Calculated properties

According to AM05, alpha-elemental tin (2 GPa) (remark: without LO-TO splitting) has an ω_max(Γ) of 193 cm^-1. In the lab, Sn (diamond cubic (alpha-Sn), Fd-3m) shows a highest zone-centre phonon of 198 cm⁻¹ (film, 300 K, Raman spectroscopy).

According to DFT-PBEsol, rock-salt HfN (space group Fm-3m) (at 1.5 GPa) has a mean atomic volume of 11.3 Å^3/atom. Measurements on HfN (Fm-3m) at ambient pressure find a volume of 11.53 Å³/atom (diffraction).

According to PET-OMat-S (machine-learned potential), GaIn2AsSb2 (space group I-4m2) has a mean atomic volume of 32.0 Å^3/atom.

According to DFT (LDA), c-boron monophosphide (+1.6% uniaxial strain parallel to [001]) has an electron band mass of 0.31 m₀. In the lab, unstrained BP (zincblende, F-43m) shows an electron mass of 0.67 m_e (300 K).